Simulation summary

indium sulfide (InS) in #42 | RPA@r²SCAN | ΔEf: -0.7 eV atom⁻¹ [lab value: InS (Pnnm): formation enthalpy = -140 kJ/mol (298 K, thermochemical tables)]
Co4Ni4As3P in I4mm | GGA-PBEsol (remark: doubtful: the average over energy may be far from the value at the Fermi level itself, and can even change the other way) | DOS near EF (about ±0.4 eV): 0.521 states/eV per atom
GaB2N2P in #119 | M08-HX | calculated min. direct gap: 4.629 eV
hafnium zirconium molybdenum nitride (HfZrMo2N4) in #10 | GGA-PBEsol | DOS near EF (about ±0.2 eV): 0.302 states/eV per atom | Hill-averaged shear modulus GH: 202.7 GPa | Young's modulus (Voigt–Reuss–Hill average): 499.2 GPa | Poisson's ratio νH in the Hill approximation: 0.232 | polycrystalline longitudinal sound velocity: 7.627 km s⁻¹ | vt (polycrystal): 4.509 km s⁻¹
Cs2WO2S2 in C2/c | GGA-PBEsol | B0: 13 GPa
SrCa2P2 in P-3m1 | GGA-PBEsol | B0: 44 GPa
Mg3HgS3Se in #8 | LDA | mh* (harmonic average over directions): 0.935 m0
lanthanum rhodium aluminum silicide (LaRhAl4Si2) in #123 | MS2 | ΔEf: -0.6 eV atom⁻¹
Mg2SnHg3Se3Te3 in Cm, on the lattice of Mg2ZnHg3Se3Te3 | HSE | calculated min. direct gap: 1.515 eV
Ag3SiF7 in #8 | HSE | calculated E_gap: 2.8 eV
intermetallic LaCuGa2Al4 in #123 | optB86b-vdW | ΔEf: -0.4 eV atom⁻¹
Mg2CdZn2S5 in I-4m2, +1.5% biaxial strain in the (001) plane | r²SCAN+D4 | calculated min. direct gap: 2.761 eV
Hf2ZrCN in #160 | SCAN+rVV10 (remark: doubtful: it includes the strain energy of another functional's geometry) | ΔEf: -1.3 eV atom⁻¹
Cs2AlF5 in P4/mmm | HSE | calculated min. direct gap: 7.853 eV
silver gold aluminum oxide (AgAuAl2O4) in #187, +2% uniaxial strain along [0001] | r²SCAN+D3(BJ) | volume per atom: 11 Å3/atom
potassium europium bismuth sulfide (K3EuBi2S6) in #12 | GGA-PBEsol | average distance from the K site to its 6 nearest neighbors: 3.171 Å